Simulation summary

tetragonal MgAg2SnS4 [#111] by r2SCAN → electron effective mass 0.20 m_e
tetragonal YPt3P [#99] by PBEsol → density of states within about 0.2 eV of the Fermi level 0.453 states/eV per atom, shear modulus (Hill average) 75.02 GPa, Young's modulus (Hill average) 198.9 GPa, elastic constant C11 261.9 GPa, elastic constant C12 148.9 GPa, elastic constant C13 141.6 GPa
orthorhombic dicobalt nitride (Co2N) [#58], ε_biax = +2.4% in the (001) plane, all other strains zero by PBEsol → density of states within about 0.2 eV of the Fermi level 0.918 states/eV per atom, energy relative to the unstrained cell 18.59 meV/atom, mean in-plane stress, positive in tension 13.17 GPa
cubic gallium phosphide by GFN1-xTB (tight binding) → volume 22.5 Å³/atom [experimental value: volume 20.24 Å³/atom (diffraction)]
cubic Hf4P [#221] by M06-SX → calculated band gap 0.00 eV
tetragonal Al4AsSb3 [#115] by r2SCAN → lattice constant a 4.287 Å, lattice constant c 12.10 Å, density 4.096 g/cm³, mean distance to the nearest neighbour 2.608 Å
tetragonal Nb5Mn [#123] by r2SCAN → volume 16.7 Å³/atom
Cs2TeO4 [I4/mmm] by SevenNet-l3i5 (machine-learned potential) (remark: doubtful: it relaxed to a cell whose proportions differ from the given one's by over 8%) → shear modulus (Hill average) 15.73 GPa, Young's modulus (Hill average) 36.37 GPa, elastic constant C11 117.0 GPa, elastic constant C12 12.96 GPa, elastic constant C13 6.65 GPa, elastic constant C33 3.26 GPa
orthorhombic TiHfNbC3 [#44] by PBEsol → bulk modulus 278 GPa
rhombohedral Ca2NiPt3 [#166] by PBEsol → elastic constant C33 223.2 GPa, elastic constant C44 50.87 GPa, Poisson's ratio (Hill average) 0.304, longitudinal speed of sound in a polycrystal 4.418 km/s, transverse speed of sound in a polycrystal 2.344 km/s, elastic Debye temperature 301.2 K
B2NP [Pmn21], -2.25% uniaxial strain along [010] by AM05 → calculated smallest direct gap 0.695 eV
tetragonal CaGaAlS4 [#125] by PBEsol → elastic constant C13 19.25 GPa, elastic constant C33 133.4 GPa, elastic constant C44 24.18 GPa, Poisson's ratio (Hill average) 0.245, longitudinal speed of sound in a polycrystal 5.147 km/s, transverse speed of sound in a polycrystal 2.990 km/s
tetragonal Y3PdAg2 [#123], pressurized to 1 GPa by PET-MAD-S 1.6 (machine-learned potential) → volume 22.8 Å³/atom
CaTiNbIr2 [I-4m2] by PET-OMat-S (machine-learned potential) → elastic constant C44 35.08 GPa, Poisson's ratio (Hill average) 0.371, longitudinal speed of sound in a polycrystal 4.463 km/s, transverse speed of sound in a polycrystal 2.018 km/s, elastic Debye temperature 248.2 K
tetragonal HfTiCu [#123] by r2SCAN → volume 16.9 Å³/atom
Ba2ZnP2 [Ibam] by MS1 → formation energy -0.99 eV/atom
ZrSnTe4 [P2/m] by r2SCAN+D3(BJ) → calculated band gap 0.00 eV
tetragonal LaCuZnGa2 [#119] by PBEsol → bulk modulus 90 GPa
monoclinic NaLiMg2I6 [#8] by r2SCAN → lowest optical phonon at the zone centre (negative if imaginary) 25.92 cm⁻¹, mean electronic relative permittivity 3.301, long-wavelength refractive index (mean over directions) 1.817
tetragonal BaTa2P2 [#139] by PET-OMat-S (machine-learned potential) → elastic constant C44 41.79 GPa, Poisson's ratio (Hill average) 0.343
La2ZnCu [Amm2] by PBEsol → bulk modulus 42 GPa
cubic Mg3ZnS4 [#215] by r2SCAN+D3(BJ)-ATM → volume 21.6 Å³/atom
hexagonal LiRuAs [#189] by r2SCAN → density of states within about 0.2 eV of the Fermi level 0.299 states/eV per atom
tetragonal Ba4AgZn [#123] by PET-OMat-S (machine-learned potential) → bulk modulus 13 GPa